Crystal  Symmetry  System  Theory  Remark  Formation energy [eV per atom]  observed
Ir2CuAl  P3m1  -  PET-OMat-S (machine-learned potential)  -  -0.1  -
rock-salt LuS  Fm-3m  -  PET-OMAD-S (machine-learned potential)  -  -1.8  formation enthalpy = -416.6 kJ/mol (powder, 298 K, Knudsen effusion mass spectrometry with Gibbs-Duhem integration)
rhombohedral Ba<sub>2</sub>SrAl<sub>3</sub>Ge<sub>3</sub>H<sub>3</sub>  R3  -  PBE  -  -0.5  -
rhombohedral Al<sub>4</sub>PSb<sub>3</sub>  R3m  -  PBEsol  -  -0.2  -
tetragonal NbRuPtAl  P4mm  -  PBE  doubtful: it includes the strain energy of another functional's geometry  -0.6  -
HfWC2  P-3m1  -  SevenNet-l3i5 (machine-learned potential)  -  -0.2  -
LuZnSn  F-43m  -  PET-OMAD-S (machine-learned potential)  -  -0.4  -
rhombohedral GaAlAs<sub>2</sub>  R-3m  -  PBEsol  -  -0.1  -
rhombohedral La1 Rb1 S2  R-3m, #166  -  LDA  -  -2.0  -
D019 Ti<sub>3</sub>Al  -  -  rev-vdW-DF2  doubtful: it includes the strain energy of another functional's geometry  -0.3  formation enthalpy = -23.5 kcal/mol (298 K)
tetragonal MoZrN<sub>2</sub>  P4/nmm  -  r2SCAN  -  -1.1  -
tetragonal TaMo<sub>3</sub>  P4/mmm  -  PBEsol  -  -0.1  -
HfVMoC2  R3m  -  PBE  doubtful: it includes the strain energy of another functional's geometry  -0.5  -
orthorhombic ZrNbC<sub>2</sub>  Pmmn  superlattice period 2 + 2  MACE-MPA-0 (machine-learned potential)  -  -0.7  -
orthorhombic LaAu  Cmcm  -  PBEsol  -  -0.8  -
trigonal Hf<sub>2</sub>VN<sub>3</sub>  P-3m1  -  PET-MAD-S 1.6 (machine-learned potential)  -  -1.7  -
AuCu3-type YIn3  Pm-3m  -  PBEsol  -  -0.5  -
hexagonal LiI  P6<sub>3</sub>/mmc  -  SCAN  -  -1.5  LiI (NaCl type, Fm-3m): formation enthalpy = -271.1 kJ/mol (298 K)
rutile RhO<sub>2</sub>  -  -  PBE  -  -0.7  formation enthalpy = -245 kJ/mol (extrapolated from measurements at 850 to 1,050 K, at 298 K, from a solid-state electrochemical cell's emf)
hexagonal InPd<sub>2</sub>Sb  P-6m2  -  PET-MAD-S 1.6 (machine-learned potential)  -  -0.5  -
hexagonal WTiC<sub>2</sub>  P-6m2  -  PBE  -  -0.2  -
NbMoCSi  P3m1  -  MACE-MPA-0 (machine-learned potential)  -  -0.2  -
trigonal TiMoSi  P3m1  -  PBE  -  -0.1  -
AlB2-type ScB<sub>2</sub>  -  -  SCAN  -  -0.9  formation enthalpy = -63.3 kcal/mol (298 K)